Computed values

crystal; symmetry; system; functional; result; lab value
PRuTa; #62; -; r²SCAN; "a 6.306 Å; cell parameter along the b axis 3.713 Å; c-axis length 7.165 Å; theoretical density 12.39 g/cm^3; average nearest-neighbor distance ⟨dNN⟩ 2.447 Å"; -
cubic BaO₃Ti; #221; 8 GPa; r²SCAN; "a 3.944 Å; theoretical density 6.312 g/cm^3; average nearest-neighbor distance ⟨dNN⟩ 2.135 Å; shortest O–neighbor distance in the first coordination shell 1.972 Å; longest O bond length in the first coordination shell 1.972 Å; volume change -3.973 %"; "BaO3Ti (cubic perovskite, Pm-3m) at ambient pressure: a = 4.012 Å (above 200 C); BaO3Ti (cubic, Pm-3m) at ambient pressure: density 6.02 g/cm³"
V6WFe; Amm2; -; GGA-PBEsol; "a 4.163 Å; cell parameter along the b axis 5.923 Å; c-axis length 8.317 Å; theoretical density 8.832 g/cm^3; average nearest-neighbor distance ⟨dNN⟩ 2.534 Å"; -
trigonal BaSi2; P-3m1; +1.5% biaxial strain in the (11-20) plane; r²SCAN; "a 4.092 Å; c-axis length 5.456 Å; theoretical density 4.105 g/cm^3; average nearest-neighbor distance ⟨dNN⟩ 2.741 Å; shortest Ba–neighbor distance in the first coordination shell 3.329 Å; longest Ba bond length in the first coordination shell 3.359 Å"; "BaSi2 (high-pressure form, EuGe2 type, P-3m1): density 4.26 g/cm³; unstrained BaSi2 (P-3m1): a = 4.047, c = 5.33 Å (diffraction)"
Ba₂CuPd₃Zn₄; #21; uniaxially strained by -1% along [100]; r²SCAN; "a 6.535 Å; cell parameter along the b axis 10.17 Å; c-axis length 6.266 Å; theoretical density 7.330 g/cm^3; average nearest-neighbor distance ⟨dNN⟩ 2.704 Å; shortest Pd–neighbor distance in the first coordination shell 2.542 Å"; -
Al₄GeO₄; #36; -; HSE; "a 6.208 Å; cell parameter along the b axis 9.046 Å; c-axis length 9.992 Å; theoretical density 2.894 g/cm^3; average nearest-neighbor distance ⟨dNN⟩ 1.858 Å"; -
Ti4InPbN2; P-6m2; -1.2% biaxial strain in the (0001) plane; r²SCAN; "a 3.130 Å; c-axis length 13.81 Å; theoretical density 7.672 g/cm^3; average nearest-neighbor distance ⟨dNN⟩ 2.321 Å; shortest N–neighbor distance in the first coordination shell 2.093 Å; longest N bond length in the first coordination shell 2.099 Å"; -
HfO₈SiSn₂; #71; -; HSE; "a 6.134 Å; cell parameter along the b axis 6.528 Å; c-axis length 6.628 Å; theoretical density 7.158 g/cm^3; average nearest-neighbor distance ⟨dNN⟩ 1.904 Å"; -
FeCo3; P4/mmm; -; GGA-PBEsol; "a 2.788 Å; c-axis length 11.18 Å; theoretical density 8.893 g/cm^3; average nearest-neighbor distance ⟨dNN⟩ 2.405 Å"; -
Co₃Mn₅Nb₃Zn; #156; uniaxially strained by +0.75% along [0001]; GGA-PBEsol; "a 4.688 Å; c-axis length 7.735 Å; theoretical density 8.973 g/cm^3; average nearest-neighbor distance ⟨dNN⟩ 2.441 Å; shortest Zn–neighbor distance in the first coordination shell 2.723 Å; longest Zn bond length in the first coordination shell 2.860 Å"; -
Cd₂Pb₂Se₅Sn; #2; 3 GPa; r²SCAN; "a 7.201 Å; cell parameter along the b axis 8.262 Å; c-axis length 9.291 Å; theoretical density 7.591 g/cm^3; average nearest-neighbor distance ⟨dNN⟩ 2.853 Å; shortest Sn–neighbor distance in the first coordination shell 2.882 Å"; -
Zr3SSe3Te2; P3m1; -2.4% biaxial strain in the (0001) plane; r2SCAN+D3(BJ); "a 3.729 Å; c-axis length 19.27 Å; theoretical density 5.708 g/cm^3; average nearest-neighbor distance ⟨dNN⟩ 2.690 Å; shortest S–neighbor distance in the first coordination shell 2.565 Å; longest S bond length in the first coordination shell 2.565 Å"; -
CsMnC3N3; Fm-3m; -; GGA-PBEsol; "a 9.963 Å; theoretical density 3.572 g/cm^3; average nearest-neighbor distance ⟨dNN⟩ 1.573 Å; shortest N–neighbor distance in the first coordination shell 1.187 Å; longest N bond length in the first coordination shell 1.187 Å"; -
Cd5Zn2Se7; R3m; -; r²SCAN; "a 4.235 Å; c-axis length 73.24 Å; theoretical density 5.454 g/cm^3; average nearest-neighbor distance ⟨dNN⟩ 2.568 Å"; -
Co₂MnPt₈; #12; (100)-plane biaxial strain: -2%; GGA-PBEsol; "a 14.08 Å; cell parameter along the b axis 3.762 Å; c-axis length 5.959 Å; theoretical density 18.84 g/cm^3; average nearest-neighbor distance ⟨dNN⟩ 2.627 Å; shortest Mn–neighbor distance in the first coordination shell 2.659 Å"; -
LuSe₅; #63; 1.5 GPa; r2SCAN+D3(BJ); "a 3.841 Å; cell parameter along the b axis 14.40 Å; c-axis length 11.02 Å; theoretical density 6.209 g/cm^3; average nearest-neighbor distance ⟨dNN⟩ 2.599 Å; shortest Se–neighbor distance in the first coordination shell 2.414 Å"; -